DFT results

Crystal & Space group & Case & lab value & Theory & Remark & Mean atomic volume [Å³/atom] \\
\hline
rhombohedral NiGeO3 & No. 148 & R-3-type order, 62% pairs of dissimilar atoms & - & PET-OMat-S (machine-learned potential) & not the ground state & 10.2 \\
monoclinic intermetallic AgCuZn4 & No. 12 & -1.5% equibiaxial strain in (100) & - & r2SCAN & - & 13.9 \\
monoclinic Bi7SbS12 & No. 6 & - & - & rev-vdW-DF2 & - & 24.9 \\
monoclinic CuBSSe & No. 9 & +1.6% equibiaxial strain in (100) & - & r2SCAN & - & 15.8 \\
orthorhombic intermetallic Rh5Ni & No. 65 & - & - & r2SCAN+rVV10 & - & 13.1 \\
La2Ir3CuZn4 & P-4m2 & - & - & r2SCAN & - & 18.4 \\
tetragonal Li2BrI & No. 123 & - & - & LDA & - & 21.9 \\
cubic Ag3PO4 & No. 215 & - & Ag3PO4 (P-43n): volume 13.68 Å³/atom (diffraction) & vdW-DF2 & - & 15.9 \\
trigonal YGeTaO6 & No. 149 & -3% equibiaxial strain in (0001) & - & PBEsol & - & 11.8 \\
monoclinic SiO2 & No. 12 & - & SiO2 (P3121): volume 12.58 Å³/atom (diffraction) & HSE06 & - & 8.1 \\
tetragonal nickel boride (Ni3B2) & No. 127 & under 6 GPa & - & PBEsol & - & 8.1 \\
hexagonal hafnium cadmium carbide (Hf3CdC2) & No. 194 & +0.8% equibiaxial strain in (11-20) & - & r2SCAN & - & 16.0 \\